At the HSE06 level, MgCdZn₂Te₄ [No. 38] shows a calculated smallest direct gap of 2.086 eV.
At the HISS level, GaAlBiSb [No. 9] (+4.5% shear deformation between [001] and [010]) shows a calculated smallest direct gap of 0.730 eV, an energy relative to the unstrained cell of 6.985 meV/atom and a shear stress of 1.669 GPa.
According to GW (G0W0@r2SCAN), Ga₈NP₇ [No. 115] has a calculated smallest direct gap of 1.461 eV.
According to DD-r2SCANH, Ba₃AlO₄F [No. 140] has a calculated smallest direct gap of 6.862 eV.
According to LDA, SrW2O6 [C2/m] (-1% biaxial strain in the (001) plane) has a calculated smallest direct gap of 1.353 eV.
Experimentally, unstrained SnS2 (P-3m1) has a smallest direct gap of 2.88 eV (optical measurement). At the HSE06+D3 level, 4H-SnS2 [P63mc] (+3.6% shear strain between [0001] and [1-100]) shows a calculated smallest direct gap of 2.533 eV, an energy relative to the unstrained cell of 0.512 meV/atom and a shear stress of 0.195 GPa.
According to r2SCAN, GeSi₅N₈ [No. 216] (6 GPa) has a calculated smallest direct gap of 4.231 eV.
At the LDA level, Cs₂TeBr₆ [No. 139] shows a calculated smallest direct gap of 2.306 eV.
According to r2SCAN+D4, CuC₂NH₂Br [No. 2] (-2.4% (010) biaxial strain) has a calculated smallest direct gap of 1.263 eV.
At the M06-2X level, PdSe₂Br₆ [No. 2] (4 GPa) shows a calculated smallest direct gap of 4.602 eV.
At the optB88-vdW level, Cs₂HfCl₄Br₂ [No. 12] (+3% (100) biaxial strain) shows a calculated smallest direct gap of 3.655 eV.
According to HSE06, ZrRhBi [F-43m] (-1% biaxial strain in the (001) plane) has a calculated smallest direct gap of 1.783 eV.
According to DD-RSH-CAM, Cd2Zn3S4Se [Imm2] has a calculated smallest direct gap of 2.825 eV.
At the HSE06 level, AgIn₂SbS₂ [No. 119] shows a calculated smallest direct gap of 0.265 eV.
At the OFR2 level, Tl3TeI [C2/m] shows a calculated smallest direct gap of 1.038 eV.
According to HSE06, Zn₃SSe₂ [No. 36] has a calculated smallest direct gap of 2.880 eV.